| compound | space group | system | theory | remark | result | expt. |
|---|---|---|---|---|---|---|
| Ga1 In2 Se1 Te2(1 0 0) surface | I4mm | thickness t = 4.2 Å | LDA | doubtful: it includes the strain energy of another functional's geometry | surface energy 0.33 J m-2 | - |
| Sb1 Se1 | P-3m1 | S-for-Se substitution (S_Se) (site 3 of 3), sublattice concentration 1/24 | r2SCAN+D3(BJ) | - | substitution energy -0.07 eV | - |
| Br1 Lu1 O1 | R-3m | - | PET-OMAD-S+D3(BJ) (machine-learned potential) | - | atomic volume 18.6 Å3/atom | Br1 Lu1 O1 (P4/nmm): volume = 19.73 Å³/atom (293 K, diffraction) |
| Cd1 I2 | - | neutral I monovacancy (V_I) in a sheet, periodic cell with 36 atoms | LDA | doubtful | work function φ 3.66 eV | - |
| Fe3 In1 Pt4 | Pmmm | - | r²SCAN | - | density of electronic states g(E) within roughly 0.4 eV on either side of the Fermi level 0.568 states/eV per atom; electron spin polarization in an energy window around EF -55.03 %; maximum spin magnetic moment on a single atom 3.334 μ_B | - |
| C3 Nb5 W1 | P3m1 | Mo-for-W substitution (Mo_W), sublattice concentration 1/4 | PBEsol | - | substitution energy -0.08 eV | - |
| Ga3 Lu5 O1 | Fmmm | neutral Ga monovacancy (V_Ga) (9-fold site), vs. pure elements, 36 atoms/cell | r2SCAN+rVV10 | - | formation energy E_f 2.87 eV | - |
| Ag1 Cs3 F4(1 0 0) surface | Immm | thickness t = 10.1 Å | HSE06 | - | calculated Eg^dir 3.112 eV | - |
| wurtzite ZnO | - | Sc-for-Zn substitution (Sc_Zn), sublattice concentration 1/18 | PBEsol | - | calculated widest band gap in the vicinity of the Fermi level 0.825 eV; calculated E_gap (HOMO-LUMO) 0.000 eV | undoped ZnO (P63mc): band gap = 3.37 eV (300 K) |
| Ac2 Cu2 O2 S1 Se1 | Imma | - | PBEsol | - | ΔEf -2.07 eV atom⁻¹ | - |
| Ag1 O2 Ra2 Re1 S4 | I4/mmm | - | r²SCAN | - | ρ_calc 6.761 g cm⁻³; mean nearest-neighbour distance 2.438 angstrom; cell length a 7.018 angstrom; c 9.040 angstrom; average nearest-neighbor distance for oxygen atoms 1.798 angstrom; average nearest-neighbor distance for sulfur atoms 2.436 angstrom | - |
| Ag3 In1 Mg2 | Cmmm | neutral C interstitial (C_i), periodic cell with 36 atoms | r²SCAN | - | maximum atomic displacement in the host lattice 0.617 angstrom | - |